Calculated properties

crystal & symmetry & theory & shear modulus [GPa] & Young's modulus [GPa] & Poisson ratio & density [g/cm³] & hydrostatic bulk modulus [GPa] & universal anisotropy index & lab value \\
\hline
Y4Ni2Ag5 & P2/m & r2SCAN meta-GGA & 22.5 & 61.3 & 0.36 & 7.24 & 74.8 & 0.98 & - \\
cubic CaAg5 & F-43m & r2SCAN meta-GGA & 23.9 & 64.9 & 0.36 & 8.05 & 76.8 & 0.24 & - \\
cubic Zr3NbO & Pm-3m & r2SCAN meta-GGA & 65.0 & 170 & 0.31 & 7.03 & 150 & 0.48 & - \\
monoclinic barium sulfite (BaSO3) & Pm & r2SCAN meta-GGA & 17.9 & 48.3 & 0.35 & 4.33 & 50.2 & 5.2 & BaSO3 (P21/m): density = 4.44 g/cm³ \\
C15b NdMgNi4 & - & r2SCAN meta-GGA & 54.9 & 144 & 0.31 & 7.71 & 126 & 0.13 & - \\
monoclinic AgTeSe3 & C2/m & r2SCAN+rVV10 & 8.7 & 24.0 & 0.38 & 6.17 & 31.4 & 14 & - \\
orthorhombic Mg4Te3S & Pmm2 & r2SCAN+rVV10 & 14.7 & 39.6 & 0.34 & 3.51 & 42.5 & 1.1 & - \\
rhombohedral ZnIn2SnO6 & R3 & r2SCAN meta-GGA & 62.3 & 166 & 0.33 & 7.02 & 163 & 0.56 & - \\
A-site-ordered perovskite SmCu3Fe4O12 & - & r2SCAN+U & 104 & 268 & 0.29 & 6.24 & 210 & 0.00 & - \\
tetragonal Ca2RhPt3Sn4 & P-4m2 & r2SCAN meta-GGA & 22.2 & 62.1 & 0.40 & 9.45 & 94.0 & 0.54 & - \\
tetragonal MnInAlTe4 & I-4 & r2SCAN+rVV10 & 15.1 & 38.7 & 0.28 & 5.06 & 29.8 & 1.0 & - \\
orthorhombic Ba2ZnAs2 & Ibam & r2SCAN+rVV10 & 22.1 & 56.7 & 0.28 & 5.39 & 43.2 & 0.48 & - \\
orthorhombic Ag4AuGa & Amm2 & r2SCAN meta-GGA & 25.4 & 70.5 & 0.39 & 11.3 & 107 & 0.75 & - \\
monoclinic Zr5S8 & C2/m & r2SCAN meta-GGA & 41.5 & 104 & 0.25 & 4.20 & 68.9 & 0.17 & - \\
monoclinic BaWF7 & P2_1/c & r2SCAN+U & 9.9 & 26.1 & 0.32 & 5.45 & 24.0 & 0.63 & - \\
monoclinic C8H14O12Sr2 & P2_1/c & r2SCAN+rVV10 & 17.1 & 45.1 & 0.32 & 2.35 & 39.6 & 2.2 & - \\
CoCO3 & Pnma & r2SCAN+U & 51.3 & 136 & 0.32 & 4.08 & 125 & 0.52 & CoCO3 (calcite structure, R-3c): bulk modulus = 125 GPa (powder, 300 K, high-pressure energy-dispersive XRD); CoCO3 (spherocobaltite, R-3c): density = 4.1 g/cm³ \\
triclinic BaMoF6 & P-1 & r2SCAN+U & 25.4 & 63.8 & 0.25 & 4.96 & 42.7 & 0.76 & - \\
tetragonal BaRuRhP2 & I-4m2 & r2SCAN meta-GGA & 55.1 & 140 & 0.27 & 6.72 & 94.9 & 1.5 & - \\
triclinic C24H24N4O4Si & P-1 & r2SCAN+rVV10 & 5.3 & 14.0 & 0.31 & 1.43 & 12.0 & 2.6 & - \\
monoclinic Y2NiB4O10 & P2_1/c & r2SCAN+U & 126 & 314 & 0.25 & 4.77 & 208 & 0.05 & - \\
orthorhombic sodium superoxide (NaO2) & Pbca & r2SCAN meta-GGA & 15.9 & 41.7 & 0.31 & 2.39 & 36.3 & 0.77 & NaO2 (cubic, Fm-3m): density = 2.2 g/cm³ (298 K) \\
melilite-type Sr2CuSi2O7 & - & r2SCAN meta-GGA & 43.7 & 114 & 0.30 & 4.05 & 95.3 & 0.21 & - \\
BiAlCrO6 & P42nm & r2SCAN meta-GGA & 89.6 & 235 & 0.31 & 6.71 & 207 & 1.4 & - \\
monoclinic Zr8Fe2Zn & C2/m & r2SCAN meta-GGA & 33.3 & 89.2 & 0.34 & 6.83 & 91.2 & 0.41 & - \\
monoclinic Mg2FeO3 & Cm & r2SCAN+U & 106 & 264 & 0.24 & 4.39 & 170 & 0.04 & - \\
monoclinic ditellurium pentoxide (Te2O5) & P2_1 & r2SCAN meta-GGA & 44.8 & 104 & 0.17 & 5.58 & 42.2 & 3.3 & density = 5.69 g/cm³ \\
Ba5YSe6 & C2/m & r2SCAN+rVV10 & 26.7 & 67.0 & 0.26 & 5.19 & 46.0 & 1.2 & - \\
trigonal Ag2ScAlO4 & P-3m1 & r2SCAN meta-GGA & 45.9 & 125 & 0.36 & 5.90 & 146 & 7.1 & - \\
trigonal La2Ag2SnSi & P3m1 & r2SCAN meta-GGA & 37.2 & 94.7 & 0.27 & 7.00 & 64.4 & 0.59 & - \\
tetragonal PdPtSn4 & P4/mmm & r2SCAN meta-GGA & 26.8 & 73.7 & 0.38 & 9.49 & 98.6 & 0.01 & - \\
Ba3Cu2Si4 & C2/m & r2SCAN meta-GGA & 33.4 & 83.6 & 0.25 & 4.76 & 55.9 & 0.09 & - \\